bct In, (001)-plane biaxial strain: +0.5%; AM05; electronic density of states near the Fermi level (within about 0.2 eV) 0.449 states/eV per atom; average Fermi velocity 15.29 10⁵ m/s; polarization-averaged intraband plasma energy 10.64 eV; unscreened plasma energy in the basal plane 10.77 eV; c-axis Drude plasma frequency 10.39 eV; direction-averaged ρλ 7.128 10⁻¹⁶ Ω m²; vs experimental value: unstrained In (I4/mmm): plasma energy = 10.9 eV (unrestricted Drude plus two-Lorentz fit)
tetragonal ordered Cd0.5Zn0.5Te (No. 115); GW (G0W0 from PBEsol); calculated bandgap 1.59 eV
wurtzite GaN (No. 186), (11-20)-plane biaxial strain: +1.6%; DFT (PBEsol) (remark: doubtful); (11-20) out-of-plane strain -0.969 %
trigonal VZr2N3 (No. 164); DFT (PBEsol) (remark: doubtful); electronic density of states near the Fermi level (within about 0.2 eV) 0.498 states/eV per atom; arithmetic mean of the Voigt and Reuss shear moduli 157.5 GPa; VRH Young's modulus 398.1 GPa; c11 466.4 GPa; c12 155.2 GPa; c13 209.9 GPa
kotulskite (PdTe), (0001)-plane biaxial strain: -1.5%; DFT (PBEsol); atomic volume 20.7 Å^3/atom; vs experimental value: unstrained PdTe (P63/mmc): volume = 21.17 Å³/atom (diffraction)
trigonal TaSi3C4 (No. 156); DFT (PBE); atomic volume 11.6 Å^3/atom
tetragonal ordered AlAs0.5Sb0.5 (No. 115); DFT (PBEsol); unit-cell parameter a 4.190 Å; unit-cell edge length c 5.926 Å; calculated density 4.001 g cm⁻³; ⟨dNN⟩ 2.534 Å; shortest Al–neighbor distance in the first coordination shell 2.501 Å; distance from Al to its farthest first-shell neighbor 2.633 Å
InAl2N3 (P-3m1); DFT (PBEsol) (remark: doubtful); average lattice thermal conductivity at 300 K 14.27 W/mK; κL,c(300 K) 12.60 W/mK; orientation-averaged phonon thermal conductivity at 300 K for isotopically pure material 14.29 W/mK